Computed values

CsPd2Bi4 (P4/mmm) by r2SCAN+rVV10 → signed spin polarisation of the current (majority +, minority −) 0.0 %, Fermi velocity (RMS average) 5.85 10⁵ m/s, smallest unscreened plasma frequency for any polarisation direction 1.50 eV, ρλ figure of merit 18.4 10⁻¹⁶ Ω m², (ρλ)_min (best transport axis) 13.1 10⁻¹⁶ Ω m², worst-axis ρλ product 94.5 10⁻¹⁶ Ω m²
TlAuK₂ (Cmcm, No. 63) by r2SCAN meta-GGA → V/N 36.4 Å³/atom
Cs₆OTe₂ (Fm3̄m, No. 225) by HSE06 hybrid DFT → calculated E_gap 2.57 eV
AgRbTe (P2₁3, No. 198) by vdW-DF-cx → E_f -0.56 eV/atom
W₃NaO₉ (Cmmm, No. 65) by r2SCAN+rVV10 (remark: the magnetic order is undecided) → magnetic moment per atom 0.00 μB/atom
CdAu₂Zr (Fm3̄m, No. 225) by DFT (PBEsol) → logarithmic average phonon frequency ω_log 6.6 meV, defect-free London length λL 47 nm, coherence length ξ of the defect-free superconductor 1260 nm, product λ⟨ω²⟩ of EPC constant and mean square phonon frequency 50 meV²
PtTe (R3̄m, No. 166) by r2SCAN meta-GGA → spectral width of the hyperbolic region 0.00 eV, C* (CIE L*C*h) 7, CIELAB lightness 83, CIELAB red–green component -1, CIELAB yellow-blue coordinate b* 7, smallest principal value of ħω_p 5.09 eV
Ni₂Ce (I4/mmm, No. 139) by DFT (PBE) → ρ 8.39 g cm⁻³, formation energy with respect to competing phases 24 meV per atom, E_coh 4.98 eV/atom, density of states at the Fermi level 0.83 per eV per atom
Pd₃Ac (R3̄m, No. 166) by phonons alone in r2SCAN, at 300 K → electron λ_mfp (300 K, r2SCAN) 6.9 nm
BaTeS₂ (P4̄2₁m, No. 113), gap: HSE06, wavelength: 589, thickness: 500 by r2SCAN with independent particles and HSE06's gap, at long wavelengths → long-wavelength refractive index (IPA) 2.73, long-wavelength birefringence in the independent-particle approximation 0.004
Pt2TlSb (P-6m2) by r2SCAN meta-GGA → room-temperature resistivity 11.7 μΩ cm
ReCoB (Pnma) by time-dependent LDA → TDDFT principal electron energy-loss peak position 29.1 eV
W₃Se₂S₄ (P6̄2m, No. 189) by r2SCAN+rVV10 with independent particles and HSE06's gap, at long wavelengths → long-wavelength birefringence in the independent-particle approximation 0.713, long-wavelength refractive index (IPA) 3.15
RhHg₃Se₂F₅ (C2/m, No. 12) by r2SCAN+D4 → V/N 17.2 Å³/atom
pyrochlore yttrium dititanate by r2SCAN meta-GGA → V/N 11.7 Å³/atom; vs expt.: volume = 11.70 Å³/atom (293 K, diffraction)
YRbCsF₅ (C222₁, No. 20) by r2SCAN meta-GGA → ρ 4.20 g cm⁻³, formation energy with respect to competing phases 17 meV per atom, E_coh 4.97 eV/atom
Sr2CoH6I (R-3m) by r2SCAN+rVV10 → V/N 15.1 Å³/atom
ReBiCs₂O₆ (R3m, No. 160), gap: HSE06, wavelength: 589, thickness: 500 by an independent-particle absorption spectrum with spin-orbit coupling (PBE, with HSE06's shift) → Abbe number νd with spin-orbit interaction included 21.8
barium cyanate (R3̄c, No. 167) by HSE06 hybrid DFT → calculated direct band gap 6.04 eV
NpLa₃O₈ (Cmc2₁, No. 36) by r2SCAN meta-GGA → E_f -3.42 eV/atom
Cu₆KS₂ (I4/mmm, No. 139) by r2SCAN+rVV10 → ρ 5.86 g cm⁻³, formation energy with respect to competing phases 9 meV per atom, E_coh 3.92 eV/atom, density of states at the Fermi level 0.16 per eV per atom
ZnCs₂SiO₄ (I4̄, No. 82) by r2SCAN meta-GGA → V/N 17.1 Å³/atom
Rb₂OTe (P321, No. 150) by r2SCAN meta-GGA → magnetic moment per atom 0.00 μB/atom
NbNaN₂ (R3̄m, No. 166) by r2SCAN+rVV10 → ρ 5.06 g cm⁻³, E_coh 5.41 eV/atom